DFT results

With GGA-PBEsol, we obtain for RuRh5 (P2/m) a volume of 13.5 Å³ per atom.

With PET-MAD-S 1.6 (machine-learned potential), we obtain for Zn2InAl2 (I4/mmm, #139) a volume of 18.4 Å³ per atom.

With SCAN, we obtain for NaRhSe2 (R-3m, #166) a volume of 20.1 Å³ per atom.

With PET-MAD-S 1.6+D3(BJ) (machine-learned potential), we obtain for K2NaLiSSe (Pmm2) (-0.5% biaxial strain in the (100) plane) a volume of 24.3 Å³ per atom.

With DFT-LDA, we obtain for Mg2Bi3As (C2, #5) a volume of 29.5 Å³ per atom.

Calculations on In2AlNP2 (I-4m2, #119) with GGA-PBEsol yield a volume of 20.1 Å³ per atom.

Calculations on Ga4AlSbAs4 (R3m, #160) with GFN1-xTB (tight binding) yield a volume of 24.5 Å³ per atom.

Calculations on SrRu2O6 (P-31m) with SevenNet-l3i5 (machine-learned potential) yield a volume of 14.1 Å³ per atom.

With OFR2, we obtain for rock-salt CaO (Fm-3m) a volume of 13.6 Å³ per atom. Measurements on it find a volume of 13.97 Å³/atom (293 K, diffraction).

With r²SCAN, we obtain for Zr2CuAs4 (P-4m2) (+0.75% biaxial strain in the (001) plane) a volume of 18.6 Å³ per atom.

With r2SCAN+rVV10, we obtain for dilanthanum triselenide (P21/m, #11) a volume of 32.3 Å³ per atom.

With r²SCAN, we obtain for Rb2P5N (Fmmm, #69) a volume of 32.1 Å³ per atom.

Calculations on NaRb2TeF (P4/mmm, #123) with SevenNet-l3i5 (machine-learned potential) yield a volume of 30.9 Å³ per atom.

With HISS, we obtain for MoSiGe (P3212) (+1.5% biaxial strain in the (0001) plane) a volume of 14.1 Å³ per atom.

Calculations on Pb4Cd2Se3Te3 (Cm, #8) with SevenNet-l3i5 (machine-learned potential) yield a volume of 30.4 Å³ per atom.

Calculations on Y3GaO6 (Cmc21, #36) (at 8 GPa) with GGA-PBEsol yield a volume of 12.4 Å³ per atom.

Calculations on hexagonal cadmium(II) sulfide with AM05 yield a volume of 25.1 Å³ per atom. Experimentally, CdS (P63mc) has a volume of 25.12 Å³/atom (diffraction).

With BEEF-vdW, we obtain for Pd5Ge (C2/m) a volume of 15.7 Å³ per atom.

Calculations on AlPb (P4/mmm, #123) with GGA-PBEsol yield a volume of 24.1 Å³ per atom.

With r²SCAN, we obtain for InYAuAg (F-43m) a volume of 20.9 Å³ per atom.

Calculations on GaAl2As3 (Imm2) with SCAN+rVV10 yield a volume of 22.7 Å³ per atom.

With GGA-PBEsol, we obtain for C40 TaSi2 (P6422) a volume of 14.3 Å³ per atom. Experimentally, it has a volume of 14.47 Å³/atom (diffraction).

With WC, we obtain for K2Zn2AsSb (P-6m2, #187) a volume of 28.4 Å³ per atom.

With r2SCAN+SOC, we obtain for Ti3CuAl2 (P4/mmm, #123) a volume of 15.4 Å³ per atom.